{"formula": "ordered Sn0.1Si0.4Ge0.5", "sg": "R3m, #160", "case": "-2% biaxial strain parallel to (0001)", "xc": "GFN1-xTB (tight binding)", "atomic volume [Å3/atom]": 23.4}
{"formula": "ordered Ga0.5Al0.5As0.5Sb0.5", "sg": "P3m1, #156", "case": "+1.6% biaxial strain parallel to (0001)", "xc": "LDA", "remark": "without LO-TO splitting", "highest optical phonon frequency at Γ [cm⁻¹]": 318}
{"formula": "antifluorite Mg2Sn", "sg": "Fm-3m", "case": "at 6 GPa", "measured": "Mg2Sn (Fm-3m) at ambient pressure: smallest direct gap 1.2 eV", "xc": "GW (G0W0 from PBE)", "calculated lowest direct bandgap [eV]": 2.545}
{"formula": "VI2", "sg": "P-3m1, #164", "xc": "PBE+D3(BJ)", "C44 [GPa]": 8.01, "maximum spin magnetic moment on a single atom [μB]": 2.627, "isotropic Poisson ratio (VRH)": 0.255}
{"formula": "HfZr5N6", "sg": "C2/m, #12", "case": "under uniaxial strain of +1.5% in the [001] direction", "xc": "PET-MAD-S 1.6 (machine-learned potential)", "E_strain [meV atom⁻¹]": 2.412, "tension-positive uniaxial stress [GPa]": 4.240}
{"formula": "hexagonal Mg2Ni", "sg": "P6222", "case": "+0.5% biaxial strain in the (11-20) plane", "measured": "unstrained Mg2Ni (P6222): volume 17.25 Å³/atom (diffraction)", "xc": "PBEsol", "atomic volume [Å3/atom]": 16.7}
{"formula": "Al4Se3S", "sg": "P3m1", "case": "+0.5% uniaxial strain along [11-20]", "xc": "HSE06", "calculated bandgap energy [eV]": 1.74}
{"formula": "ordered Cd0.8Hg0.2S0.4Te0.6", "sg": "Cm, #8", "case": "+2% biaxial strain parallel to (100)", "xc": "Stillinger-Weber (force field)", "atomic volume [Å3/atom]": 30.7}
{"formula": "ordered In0.375Ga0.625Te0.375Se0.625", "sg": "P3m1, #156", "case": "-1.5% biaxial strain parallel to (0001)", "xc": "PET-OMat-S+D3(BJ) (machine-learned potential)", "E_strain [meV atom⁻¹]": 3.132, "mean in-plane stress σ∥ (positive = tensile) [GPa]": -1.227}
{"formula": "In6TeSSe4", "case": "2D slab", "xc": "PBE+D3(BJ)", "unit cell dimension a [Å]": 4.107, "b [Å]": 11.57, "average nearest-neighbor distance [Å]": 2.683}
{"formula": "CuAu-ordered Ga0.5In0.5P", "case": "+0.8% biaxial strain parallel to (001)", "xc": "PBEsol", "remark": "doubtful", "ε∞ (isotropic average)": 11.45}
{"formula": "ordered Hf0.25Zr0.5Ti0.25Si2", "sg": "Amm2, #38", "xc": "PW91", "heat of formation [eV per atom]": -0.58}